DFT results

Compound	Space group	System	Method	Remark	Result	experiment
cubic Mo4GaSe8	-	+1.6% biaxial strain parallel to (001), zero out-of-plane strain	PBE	doubtful: the smearing may have much effect on the result	spin polarization ratio near the Fermi energy -30.72 %; maximum site-projected spin moment 0.241 Bohr magnetons	-
CeC3O6H3	R3m	-1% equibiaxial strain in (0001)	PBEsol	-	spin polarization ratio near the Fermi energy 91.13 %; maximum site-projected spin moment 0.951 Bohr magnetons; energy relative to the unstrained structure 1.202 meV/atom; half-trace of the in-plane stress tensor (compression negative) -1.482 GPa	-
MnFeCo3Ni3	P-4m2	-	PBEsol	doubtful: two programs disagree under PBEsol	spin polarization ratio near the Fermi energy -3.40 %	-
YScMn2O6	P-3m1	-	PBEsol	doubtful	spin polarization ratio near the Fermi energy -5.30 %	-
MnCoSi	Pnma	-	LDA	-	spin polarization ratio near the Fermi energy 1.21 %; maximum site-projected spin moment 1.971 Bohr magnetons	ordered moment 3 μB (TiNiSi type, for Mn, approximate)
V3SSe2Te3	-	sheet	PBEsol	-	spin polarization ratio near the Fermi energy 8.80 %; maximum site-projected spin moment 0.976 Bohr magnetons	-
NiIn	P3m1	using the AgIn cell parameters	r2SCAN	-	spin polarization ratio near the Fermi energy -51.91 %; maximum site-projected spin moment 0.531 Bohr magnetons	-
YBaCuFeO5	P4mm	[001] axis strained uniaxially by -1.5%	LDA	-	spin polarization ratio near the Fermi energy -26.61 %; maximum site-projected spin moment 3.045 Bohr magnetons; energy relative to the unstrained structure 1.354 meV/atom; tension-positive uniaxial stress -2.075 GPa	-
Sr2TiRuO6	I4/m	-	PBE	-	spin polarization ratio near the Fermi energy -79.61 %	-
W2TiVO8	Immm	+1.2% equibiaxial strain in (001)	PBE	not the ground state	spin polarization ratio near the Fermi energy 24.71 %; half-trace of the in-plane stress tensor (compression negative) 6.639 GPa	-
MgMn6Ga6	P6/mmm	-	PBEsol	doubtful	spin polarization ratio near the Fermi energy 22.99 %; maximum site-projected spin moment 1.633 Bohr magnetons	-
HfNi5	F-43m	[110] axis strained uniaxially by -1.5%	PBE	doubtful	spin polarization ratio near the Fermi energy -14.92 %; maximum site-projected spin moment 0.184 Bohr magnetons	-
vanadium disulfide	-	two-dimensional (2D) nanosheet	r2SCAN	-	spin polarization ratio near the Fermi energy -11.21 %	-
cubic perovskite barium ruthenate	Pm-3m	+2% strain along [111], no Poisson relaxation	revPBE	-	spin polarization ratio near the Fermi energy -2.97 %	-
WReS2Se2	P-6m2	under 6 GPa pressure	PBE+D3(BJ)	-	spin polarization ratio near the Fermi energy 8.15 %; maximum site-projected spin moment 0.331 Bohr magnetons	-
BaCaMn2Bi4	P4mm	-2% equibiaxial strain in (100)	PBEsol	not the ground state	spin polarization ratio near the Fermi energy -12.47 %; maximum site-projected spin moment 3.601 Bohr magnetons; energy relative to the unstrained structure 4.989 meV/atom; half-trace of the in-plane stress tensor (compression negative) -1.371 GPa	-
MgCr4S8	R3m	+1.5% uniaxial strain along [11-20]	LDA	-	spin polarization ratio near the Fermi energy 88.29 %; maximum site-projected spin moment 3.076 Bohr magnetons	-
hexagonal iron telluride	P6_3/mmc	-	PBE	-	spin polarization ratio near the Fermi energy -39.82 %; maximum site-projected spin moment 2.016 Bohr magnetons	FeTe (P4/nmm): ordered moment 2 μB (for Fe, approximate, slightly off-stoichiometric)
CeTi2Ge2Sb	P4mm	-	PBE	-	spin polarization ratio near the Fermi energy 44.02 %; maximum site-projected spin moment 0.661 Bohr magnetons	-
Ruddlesden-Popper La2CoO4	I4/mmm	ferromagnetic order	PBE	doubtful	spin polarization ratio near the Fermi energy -52.37 %	-
NaLaFeTaO6	F-43m	-	PBEsol	doubtful	spin polarization ratio near the Fermi energy 4.67 %	-
magnetite (iron(II,III) oxide)	Fd-3m	-	r2SCAN	doubtful: the average over energy may be far from the value at the Fermi level itself, and can even change the other way	spin polarization ratio near the Fermi energy -73.00 %	-
Nd2NiO4	I4/mmm	-	PBE	-	spin polarization ratio near the Fermi energy 87.81 %; maximum site-projected spin moment 2.739 Bohr magnetons	Nd2NiO4 (P42/ncm): ordered moment 3.2 μB (for Nd, at 1.5 K, by neutron diffraction, on a polycrystal)
Ti3Co3Ge2Si	P-62m	-	PBEsol	-	spin polarization ratio near the Fermi energy 3.08 %; maximum site-projected spin moment 0.080 Bohr magnetons	-